DFT results

| Crystal | Symmetry | Case | Method | Result | experimental value |
|---|---|---|---|---|---|
| tetragonal CaScPt2Al | I-4m2 | - | HSE12 | DOS near EF (about ±0.4 eV) 0.379 states/eV per atom | - |
| monoclinic TiMoNi4Si9 | Cm | V_{Ni}^0 center (site 4 of 4), supercell of 45 atoms | HSE06 | DOS near EF (about ±0.4 eV) 0.312 states/eV per atom | - |
| orthorhombic ordered In0.2Ga0.8Sb | Imm2 | - | MACE-MPA-0+D3(BJ) (machine-learned potential) | GH 23.62 GPa; E_VRH 61.55 GPa; maximum phonon frequency at Γ (simulation cell) 209.1 cm-1; Poisson's ratio from the Hill-averaged bulk and shear moduli 0.303; empirical Vickers hardness estimate 3.566 GPa; polycrystalline longitudinal elastic wave velocity vl 3.870 km s⁻¹ | - |
| monoclinic Sr2LaSbO6 | P21/c | - | HSE06 | computed largest energy gap near the Fermi level 5.519 eV; computed HOMO-LUMO gap 5.519 eV | - |
| Zr2Ru12Si7 | P-6 | Hf substituting for Zr (18-fold site), 1 in 4 | HSE06 | DOS near EF (about ±0.4 eV) 0.534 states/eV per atom | - |
| tetragonal Ta4CrW3N4 | I4mm | - | r²SCAN | mean atomic volume 12 A^3/atom | - |
| 14H polytype of PbI2 | - | ultrathin sheet, number of layers: 4 | HISS | computed band gap Eg 3.2 eV | PbI2 (R-3m): band gap 2.8 eV (film, 2 layers, scanning tunnelling spectroscopy) |
| monoclinic PbCd3S4 | Pm | As_{S} center (next to 3 Cd), sublattice concentration 1/16 | PBEsol | total spin moment ms of the cell 0.997 μ_B; largest on-site spin moment 0.197 μ_B | - |